Computed values

crystal & space group & case & method & average volume per atom [Å3/atom] & experimental value \\
\hline
Bi3Se2S2 & C2/m & - & r²SCAN+rVV10 & 29.4 & - \\
VW & Pm-3m, no. 221 & - & r²SCAN & 14.4 & - \\
Ge$_2$TeS$_6$ & P1, no. 1 & - & r²SCAN+rVV10 & 28.2 & - \\
InAsO$_4$ & P2/c, no. 13 & spin polarisation off & r²SCAN+rVV10 & 10.7 & - \\
antiperovskite Mn$_3$GaC & - & - & GGA-PBEsol & 10.6 & volume = 11.83 Å³/atom (diffraction) \\
ZrSnGe & C2/m, no. 12 & - & GGA-PBEsol & 20.6 & - \\
NiCrVO$_5$ & C2/c, no. 15 & - & r²SCAN & 11.6 & - \\
BaSrInF$_7$ & Pnma, no. 62 & - & r²SCAN & 14.9 & - \\